Computed values

crystal, symmetry, case, lab value, theory, computed energy gap [eV]
cesium zinc thallium fluoride (CsZnTlF4), "I4mm, #107", -, -, DD-r2SCANH+SOC, 7.11
monoclinic gallia, -, +1% [010] uniaxial strain, "unstrained Ga2O3 (beta (monoclinic), C2/m): band gap 4.7 eV (XPS O 1s energy loss)", LAK, 3.28
MgZn2O3, I-4m2, -2% biaxial strain in the (001) plane, "MgZn2O3 (alloy, P63mc): band gap 3.99 eV (film, optical transmission)", GGA-PBEsol, 1.38
Al2Ga2N3Sb, "Cmm2, #35", -, -, PBEsol+D3(BJ), 0.00